Calculated properties

AuCrS2 in R-3m, -1% biaxial strain in the (10-10) plane; r2SCAN+rVV10; net magnetization: 0.00 μ_B/atom
InTe in Immm; PBEsol+D3; volume per atom: 28.9 Å3/atom; vs experiment: InTe (Fm-3m): volume 29.22 Å³/atom (diffraction)
CdBe2S2Se in Imm2, +0.8% uniaxial strain along [100]; r2SCAN meta-GGA; distance from selenium to the furthest atom in its first coordination sphere: 2.241 Å; average lateral strain: -0.174 %
Mg<sub>3</sub>Cd<sub>3</sub>S<sub>5</sub>Te in #156; r2SCAN meta-GGA; density ρ: 3.792 g/cc; average nearest-neighbor distance: 2.510 Å; unit-cell parameter a: 4.162 Å; c lattice constant: 20.38 Å; average distance from the Mg site to its 4 nearest neighbors: 2.490 Å
YHOSe in P21/m; DFT-LDA; volume per atom: 15.6 Å3/atom
AgPdLu<sub>2</sub> in #123, at the lattice parameters of Y<sub>2</sub>PdAg; MS1; DOS within ~0.2 eV of E<sub>F</sub>: 0.649 states/eV per atom
OsGaAl in I4mm; HSE03; calculated VBM–CBM gap: 0.60 eV
In<sub>2</sub>Tl<sub>3</sub>Cl<sub>2</sub>Br<sub>3</sub> in #8; r2SCAN meta-GGA (remark: doubtful: the cell and its end members may not have kept one structure); enthalpy of mixing ΔH<sub>mix</sub> from the C2/m end members Tl<sub>5</sub>Cl<sub>2</sub>Br<sub>3</sub> and In<sub>5</sub>Cl<sub>2</sub>Br<sub>3</sub>: 0.078 meV/atom